SnCuSb [F4̄3m] | vdW-DF-cx (remark: without LO-TO splitting) | ω_max(Γ): 118 cm⁻¹
Pb₆Sn₃Si₅ [R3m] | DFT (PBEsol) | ΔEf: 0.36 eV/atom
h-zirconium ruthenium phosphide, +1% biaxial (112̄0) strain at constant perpendicular cell length | DFT-LDA | theoretical band gap: 0.00 eV; vs experiment: unstrained ZrRuP (hexagonal ZrRuSi type (ordered Fe2P), P-62m): band gap 0 eV (a metal, no gap)
monoclinic AgCNS, -3% axial strain in the [100] direction | DFT (PBEsol) (remark: doubtful: it relaxed to a cell whose proportions differ from the given one's by over 8%) | volume per atom: 17.2 Å³ per atom; vs experiment: unstrained AgCNS (C2/c): volume 18.00 Å³/atom (293 K, diffraction)
ZnCoBa₂N [P4/mmm] | DFT (PBEsol) | DOS near EF (about ±0.2 eV): 0.556 states/eV per atom | GH: 29.73 GPa | VRH Young's modulus: 76.63 GPa | single-crystal elastic constant C11: 104.7 GPa | single-crystal elastic constant C12: 22.13 GPa | single-crystal elastic constant C13: 21.21 GPa
Ni5FeCo4 [P4/mmm], on the lattice of Mn5FeCo4 | DFT (PBEsol) | theoretical band gap: 0.00 eV
GaLaTeSe [Pm] | PET-MAD-S 1.6 (machine-learned potential) | lowest q = 0 optical phonon frequency ν_opt (minus sign if imaginary): 49.23 cm⁻¹
Pb5SnZnSe7 [R3m], at 3 GPa | MACE-MPA-0 (machine-learned potential) | volume per atom: 26.5 Å³ per atom
NiPt₃Ge₄ [Pm] | DFT (PBEsol) | B0: 163 GPa
Co3CuAl4 [P2/m], +3.6% uniaxial strain along [001], other dimensions held | DFT (PBEsol) | DOS near EF (about ±0.2 eV): 0.559 states/eV per atom | E_strained − E_unstrained: 13.31 meV/atom | uniaxial stress (tension positive): 9.877 GPa
Pd₈Zr [I4/mmm] | DFT (PBEsol) | DOS near EF (about ±0.2 eV): 0.945 states/eV per atom
Cd₂Pb₄Te₅Se [C2/m], -3% biaxial (001) strain at constant perpendicular cell length | r2SCAN meta-GGA | average distance from each atom to its closest neighbor: 2.987 Å | minimum distance from Pb to its nearest neighbors: 2.988 Å | maximum distance from Pb to its first-shell neighbors: 3.257 Å
D03 triiron aluminide | SCAN+rVV10 | magnetic moment: 1.85 μB per atom; vs experiment: saturation moment per atom 1.3 μB
ZnHgMg₂SeTe₃ [Amm2] | HSE06 hybrid DFT | theoretical band gap: 1.50 eV
Al₃CoNb₂ [R3̄m] | SevenNet-l3i5 (machine-learned potential) | lowest q = 0 optical phonon frequency ν_opt (minus sign if imaginary): 100.5 cm⁻¹
Al₄RuIr₅Ta₂ [I4/mmm] | DFT (PBEsol) (remark: without LO-TO splitting) | ω_max(Γ): 370 cm⁻¹